Simulation summary

Q: What does PBEsol give for TiAu4 [I4/m] (-0.75% strain applied along the [100] axis)?
A: The V/N is 17 Å3/atom.

Task: estimate the r2SCAN+rVV10 result for Ge3S5Se [R3].
Answer: V/N 20 Å3/atom

Q: What does sX-LDA give for As4Se3 [R-3m] (at 4.5 GPa)?
A: The V/N is 20 Å3/atom.

Task: estimate the HSE06 result for SrLa2S2F4 [I4/mmm] (biaxially strained by +1% in the (001) plane).
Answer: V/N 18 Å3/atom

Q: What does LDA give for ScCo2NiC [P4/mmm]?
A: The V/N is 11 Å3/atom.

Task: estimate the HISS result for Sr2SiO4 [I4/mmm].
Answer: V/N 12 Å3/atom

Q: What does HSEsol give for TbRu2B2 [I4/mmm] (-0.5% strain applied along the [110] axis)?
A: The V/N is 14 Å3/atom.

Task: estimate the r2SCAN+D3(BJ) result for orthorhombic YAlO3 (+2.4% strain applied along the [100] axis).
Answer: V/N 10 Å3/atom
Experiment gives unstrained YAlO3 (P63/mmc) a volume of 12.34 Å³/atom (diffraction).

Task: estimate the r²SCAN result for Cd2Mg5Te7 [R3m].
Answer: V/N 34 Å3/atom

Q: What does HSE06+D3 give for TlCl2Br [Cm] (at 3 GPa)?
A: The V/N is 26 Å3/atom.

Q: What does PET-OMat-S (machine-learned potential) give for ZrAg5 [Cmmm]?
A: The V/N is 19 Å3/atom.

Q: What does LDA give for ordered Hg0.25Zn0.75Se0.25Te0.75 [Pmm2]?
A: The V/N is 27 Å3/atom.